Calculated properties

RPBE run on AlTa8TiC6 (space group P-6m2) finished: calculated VBM–CBM gap = 0.00 eV
GGA-PBE run on PdNi7Si4 (space group P-3m1), at 5 GPa finished: electronic density of states near the Fermi level (within about 0.4 eV) = 0.488 states/eV per atom
PET-MAD-S 1.6 (machine-learned potential) run on ZnPbSSe (space group R3m) (remark: without LO-TO splitting) finished: top zone-centre optical mode = 298 1/cm
rVV10 run on PbGeSe3 (space group P3m1), (0001) in-plane biaxial strain of +3%, no out-of-plane cell relaxation finished: mean nearest-neighbor separation = 2.843 Å, shortest Se–X distance (X in the first shell) = 2.756 Å, longest Se bond length in the first coordination shell = 2.911 Å
GGA-PBEsol run on alpha-MoB2, applied [0001]–[11-20] shear of +0.75% finished: electronic density of states near the Fermi level (within about 0.2 eV) = 0.484 states/eV per atom, average electron speed at the Fermi level = 6.523 10⁵ m/s, E(ε) − E(0) = 0.238 meV/atom, shearing stress (τ) = 1.195 GPa
MACE-MPA-0 (machine-learned potential) run on InGa2N2Sb (space group Imm2), -1% biaxial strain in the (001) plane finished: E(ε) − E(0) = 1.112 meV/atom, average in-plane stress (tensile positive) = -1.056 GPa
rev-vdW-DF2 run on Sn2ZnO3 (space group P4/nmm) finished: atomic volume = 17.3 Å3/atom
r²SCAN run on Al4NiCo2Ir (space group Pmmm), (001)-plane biaxial strain: -0.75% (remark: doubtful) finished: atomic volume = 12.0 Å3/atom
GGA-PBEsol run on Hf2SnSrO6 (space group P4/mmm), external pressure of 4 GPa finished: atomic volume = 13.4 Å3/atom
rigid-ion Morse (force field) run on SnGeO4 (space group P321), external pressure of 0.5 GPa finished: atomic volume = 22.9 Å3/atom
MACE-MPA-0 (machine-learned potential) run on SnGe3Si8 (space group P3m1), -2.4% biaxial strain in the (0001) plane finished: E(ε) − E(0) = 13.50 meV/atom, average in-plane stress (tensile positive) = -4.171 GPa
r²SCAN run on Mn3NiLi2O8 (space group R-3m), (0001)-plane biaxial strain: +1% (remark: not the ground state) finished: magnetic moment = 0.79 μ_B/atom [measured: unstrained LiNi0.5Mn1.5O4 (cation-ordered cubic spinel, P4332): saturation moment per atom = 0.4571 μB (powder, 2 K, VSM magnetization isotherm)]
PBE+D3(BJ) run on Li2Na2OSe (space group R3m), external pressure of 6 GPa finished: calculated VBM–CBM gap = 1.97 eV
PBE+U run on V4Sr3Li2O13 (space group I4/mmm) finished: E_f = -2.72 eV per atom
GGA-PBEsol run on NiFeB (space group Ima2), (001)-plane biaxial strain: +2.4% finished: magnetic moment = 0.71 μ_B/atom
r²SCAN run on NiO (space group P4/nmm) finished: magnetic moment = 0.43 μ_B/atom
GGA-PBE run on Pb2Hg3S5 (space group I-4m2), -3% biaxial strain in the (001) plane, other dimensions held finished: calculated VBM–CBM gap = 0.60 eV
r²SCAN run on CrKS2 (space group R-3m), (0001)-plane biaxial strain: -3.6% finished: atomic volume = 19.4 Å3/atom [measured: unstrained CrKS2 (R-3m): volume = 19.99 Å³/atom (diffraction)]
MACE-MPA-0 (machine-learned potential) run on MoMnN2 (space group P-6m2) (remark: not the ground state) finished: atomic volume = 9.2 Å3/atom
GGA-PBE run on PbSnTe2 (space group R-3m) finished: E_f = -0.40 eV per atom
r²SCAN run on HfTaC (space group P3m1) finished: calculated VBM–CBM gap = 0.00 eV
GGA-PBEsol run on AlCu (space group P-6m2), +2% uniaxial strain along [1-100], other dimensions held finished: mean nearest-neighbor separation = 2.581 Å, shortest Al–X distance (X in the first shell) = 2.581 Å, longest Al bond length in the first coordination shell = 2.800 Å
HSE06@PBE run on Al5InP6 (space group Cm), -3% uniaxial deformation along [010] finished: calculated VBM–CBM gap = 2.17 eV
HSE06@PBE run on Mo2ZrO8, sheet, under an in-plane biaxial strain of +0.5% finished: calculated Eg (direct) = 5.161 eV
SevenNet-0 (machine-learned potential) run on Fe3Co4PtPd4 (space group Pmm2) finished: bulk elastic modulus = 137 GPa
GGA-PBE run on AlAu2V9 (space group Pmmm) finished: E_f = -0.10 eV per atom
GGA-PBE run on NbLaO4 (space group P-4m2) finished: calculated density = 6.378 g cm⁻³, mean nearest-neighbor separation = 2.159 Å, a = 3.644 Å, lattice parameter c = 5.801 Å, average distance from the La site to its 4 nearest neighbors = 2.288 Å [measured: NbLaO4 (monoclinic, C2/c): density = 5.906 g/cm³ (powder, X-ray density, XRD unit cell)]
PBE+U run on Al3MnSr2O8 (space group P21) finished: largest single-site spin moment (m_max) = 3.770 μB
r²SCAN run on Ge2Si3 (space group C2/m), (001) in-plane biaxial strain of +2%, no out-of-plane cell relaxation finished: mean nearest-neighbor separation = 2.398 Å, shortest Si–X distance (X in the first shell) = 2.373 Å, longest Si bond length in the first coordination shell = 2.447 Å
GGA-PBE run on MnTmB3C (space group Pbam) finished: a = 5.614 Å, b-axis length = 11.11 Å, lattice parameter c = 3.480 Å
r²SCAN run on SnSi7 (space group P-43m) finished: bulk elastic modulus = 87 GPa
SCAN run on CdVLu (space group Fmm2) finished: magnetic moment = 0.00 μ_B/atom